Calculated properties

r²SCAN gives Heusler LiAg2In (space group Fm-3m) (+2% uniaxial strain along [111]) a lattice constant a of 6.598 Å, a density of 7.807 g/cm³, a mean distance to the nearest neighbour of 2.838 Å, a shortest distance from Li to its first shell of neighbours of 2.834 Å, a longest distance from Li to its first shell of neighbours of 2.927 Å and a mean transverse strain of -0.380 %. As measured, unstrained LiAg2In (Fm-3m) has a = 6.57 Å (diffraction).
PBE+D3(BJ) predicts that PtNiTe$_2$ (space group R3m) has a lattice constant a of 3.877 Å, a lattice constant c of 18.96 Å, a density of 10.27 g/cm³, a mean distance to the nearest neighbour of 2.538 Å, a shortest distance from Te to its first shell of neighbours of 2.477 Å and a longest distance from Te to its first shell of neighbours of 2.610 Å.
r²SCAN predicts that Sr$_2$HfPbO$_6$ (space group Fm-3m) (pressure: 1.5 GPa) has a lattice constant a of 8.305 Å, a density of 7.619 g/cm³, a mean distance to the nearest neighbour of 2.223 Å, a shortest distance from O to its first shell of neighbours of 2.035 Å, a longest distance from O to its first shell of neighbours of 2.118 Å and a change in volume of -0.940 %.
GGA-PBEsol gives InVGe$_2$ (space group R3m) a lattice constant a of 3.351 Å, a lattice constant c of 22.88 Å, a density of 6.962 g/cm³ and a mean distance to the nearest neighbour of 2.572 Å.
GGA-PBEsol gives a two-dimensional structure of Nb$_4$SiTe$_4$ a lattice constant a of 4.815 Å, a lattice constant b of 10.38 Å, a mean distance to the nearest neighbour of 2.677 Å and a height between the outermost atoms of 7.505 Å.
GGA-PBEsol gives MnCo (space group P4/mmm) (biaxially strained by -3% in the (110) plane) a lattice constant a of 2.414 Å, a lattice constant c of 3.365 Å, a density of 9.663 g/cm³, a mean distance to the nearest neighbour of 2.360 Å, a shortest distance from Co to its first shell of neighbours of 2.360 Å and a longest distance from Co to its first shell of neighbours of 2.433 Å.
GGA-PBE predicts that Ba$_2$NbSnO$_6$ (space group P4/mmm) (biaxially strained by -0.8% in the (110) plane) has a lattice constant a of 4.186 Å, a lattice constant c of 8.377 Å, a density of 6.587 g/cm³, a mean distance to the nearest neighbour of 2.224 Å, a shortest distance from Ba to its first shell of neighbours of 2.944 Å and a longest distance from Ba to its first shell of neighbours of 2.982 Å.
GGA-PBEsol predicts that ordered Ga$_{0.5}$Al$_{1.5}$O$_3$ (space group Cm) has a lattice constant a of 11.82 Å, a lattice constant b of 3.057 Å, a lattice constant c of 5.294 Å, a density of 4.333 g/cm³, a mean distance to the nearest neighbour of 1.883 Å and a β of the conventional cell of 98.60 °.
r²SCAN predicts that V$_6$SiAs (space group Pm-3) has a lattice constant a of 4.698 Å, a density of 6.543 g/cm³, a mean distance to the nearest neighbour of 2.385 Å, a shortest distance from Si to its first shell of neighbours of 2.617 Å and a longest distance from Si to its first shell of neighbours of 2.617 Å.
GGA-PBEsol predicts that ordered Pd$_3$Ga$_{0.5}$Al$_{0.5}$ (space group P4/mmm) (pressure: 1.5 GPa) has a lattice constant a of 3.841 Å, a lattice constant c of 7.701 Å, a density of 10.75 g/cm³, a mean distance to the nearest neighbour of 2.712 Å and a mean distance from the Pd site to its 12 nearest neighbours of 2.718 Å.
GGA-PBE gives GeBiSbTe4 (space group C2/m) (under biaxial strain of -1% in the (001) plane) a lattice constant a of 26.64 Å, a lattice constant b of 4.301 Å, a lattice constant c of 7.619 Å, a density of 6.988 g/cm³, a mean distance to the nearest neighbour of 2.990 Å and a shortest distance from Bi to its first shell of neighbours of 3.088 Å.
GGA-PBEsol gives RuCo$_2$Si$_6$ (space group I4/mmm) a lattice constant a of 3.753 Å, a lattice constant c of 17.00 Å, a density of 5.374 g/cm³ and a mean distance to the nearest neighbour of 2.316 Å.
GGA-PBEsol gives Ag$_3$Sb (space group Pmm2) (biaxially strained by +0.5% in the (001) plane) a lattice constant a of 3.169 Å, a lattice constant b of 4.707 Å, a lattice constant c of 5.072 Å, a density of 9.777 g/cm³, a mean distance to the nearest neighbour of 2.904 Å and a shortest distance from Sb to its first shell of neighbours of 2.937 Å. In the lab, Ag3Sb (Pmm2) shows a = 2.979, b = 4.813, c = 5.215 Å (diffraction, on the paper's own axes). In the lab, unstrained Ag3Sb (dyscrasite, Pmm2) shows a density of 9.74 g/cm³.
r²SCAN gives LaSO (space group Cmce) (biaxially strained by -2.25% in the (001) plane) a lattice constant a of 12.96 Å, a lattice constant b of 5.811 Å, a lattice constant c of 6.039 Å, a density of 5.463 g/cm³, a mean distance to the nearest neighbour of 2.277 Å and a shortest distance from La to its first shell of neighbours of 2.375 Å. Experiment gives LaSO (Cmce) a = 13.215, b = 5.943, c = 5.938 Å (diffraction, on the paper's own axes).
r²SCAN predicts that Ta$_2$Al$_3$C$_4$ (space group P6$_3$/mmc) (biaxially strained by +2% in the (11-20) plane) has a lattice constant a of 3.322 Å, a lattice constant c of 21.93 Å, a density of 7.904 g/cm³, a mean distance to the nearest neighbour of 2.058 Å, a shortest distance from Ta to its first shell of neighbours of 2.212 Å and a longest distance from Ta to its first shell of neighbours of 2.516 Å.
GGA-PBEsol gives AgO (space group P4$_2$/mmc) (biaxially strained by -0.75% in the (001) plane) a lattice constant a of 3.202 Å, a lattice constant c of 5.521 Å, a density of 7.266 g/cm³, a mean distance to the nearest neighbour of 2.114 Å, a shortest distance from Ag to its first shell of neighbours of 2.114 Å and a longest distance from Ag to its first shell of neighbours of 2.114 Å. In experiments on unstrained AgO (P21/c), the density is 7.5 g/cm³ (298 K).